formula; symmetry; case; functional; remark; average volume per atom [Å^3/atom]; experimental value
Sb2TeO6; Cmce; -; MACE-MPA-0+D3(BJ) (machine-learned potential); -; 13.9; -
Y4Au4SiGe3; Cm; biaxial ε∥ = +2.4%, (010) plane; MACE-MPA-0 (machine-learned potential); -; 21.6; -
Y-Rh-Pt compound Y4Rh3Pt; P4/mmm; -; r2SCAN; -; 20.2; -
magnesium silver aluminum selenide (MgAgAlSe3); Cm; -; r2SCAN; -; 25.2; -
alpha-Nb2C; Pnma; -; PBEsol; -; 13.8; -
C2H8CdI2N4S2; P21/c; -; r²SCAN+D3(BJ); -; 15.4; volume 15.94 Å³/atom (293 K, diffraction)
Sr3PbTi2O9; P-3m1; -; PBEsol; -; 12.8; -
cytosine monohydrate (C4H7N3O2); -; -; r²SCAN+D3(BJ); -; 8.8; volume 8.76 Å³/atom (90 K, diffraction)
MnIrPt6; I4/mmm; -1.2% biaxial strain in the (001) plane; PBEsol; -; 14.5; -
PbSrPBr; R3m; -; N12; -; 31.0; -
Pt-Zn compound Pt5Zn3; Pbam; -; BEEF-vdW; -; 15.2; -
Ir-Cu-Zn compound Ir2CuZn5; I4/mmm; -; PBEsol; -; 13.1; -
Zn2SiO4-II; -; at 2.5 GPa; HSE06; -; 11.3; Zn2SiO4 (R-3) at ambient pressure: volume 12.42 Å³/atom (diffraction)
Ba2Au5Sb2P; P-4m2; -; r2SCAN; -; 25.7; -
Ni-Co-Cu-Bi compound Ni5CoCu4Bi2; Cm; -; r2SCAN; doubtful: it relaxed to a cell whose proportions differ from the given one's by over 8%; 13.3; -
V-Fe compound V7Fe; I4/mmm; -; MACE-MPA-0 (machine-learned potential); -; 12.9; -
Ta-Ru-Cu compound Ta3Ru4Cu; Pmmm; -; r2SCAN; -; 15.1; -
SnCl3Br; Pmn21; at 2 GPa; r²SCAN+D3(BJ); -; 27.7; -
iridium oxide (IrO3); R-3c; -; MACE-MPA-0 (machine-learned potential); -; 11.4; -
copper magnesium iodide (Cu2MgI4); Cmmm; -; r2SCAN; -; 27.9; -
Ge4Sn4S2Te5Se; P2/m; -; PET-OMAD-S (machine-learned potential); -; 25.8; -
indium gallium nitride (In5Ga3N8); C222; -; PBEsol; -; 11.4; -
SeO2; P42/mbc; at 4.5 GPa; PBEsol+D3(BJ); -; 12.6; SeO2 (P42/mbc) at ambient pressure: volume 14.65 Å³/atom (173 K, diffraction)
Cu2Sb2O2SSe; P4mm; -; MACE-MPA-0+D3(BJ) (machine-learned potential); -; 15.4; -
Pt-Au compound PtAu5; P-62m; uniaxial strain ∥ [1-100]: -1%; r2SCAN; -; 17.1; -
Sr2Fe2O5; Pbcm; +0.8% uniaxial strain along [010]; rigid-ion Morse (force field); doubtful: it relaxed to a cell whose proportions differ from the given one's by over 8%; 13.6; unstrained Sr2Fe2O5 (Ima2): volume 13.57 Å³/atom (diffraction)
GaSeBr7; Pc; -; SevenNet-l3i5+D3(BJ) (machine-learned potential); -; 33.7; volume 33.69 Å³/atom (208 K, diffraction)
MnAu9Pt2; P4/mmm; -; PET-OMat-S (machine-learned potential); -; 17.3; -
LaCdPO; R-3m; -; r2SCAN; -; 20.4; -
lithium titanium lead oxide (LiTiPb2O6); R3; uniaxial strain ∥ [1-100]: +1.5%; SevenNet-0 (machine-learned potential); -; 13.1; -
C3H6N8O; P21/c; at 2 GPa; PET-OMat-S+D3(BJ) (machine-learned potential); -; 8.8; C3H6N8O (P21/c) at ambient pressure: volume 9.62 Å³/atom (116 K, diffraction)
GeHgS2; P3m1; -; PBEsol; -; 22.3; -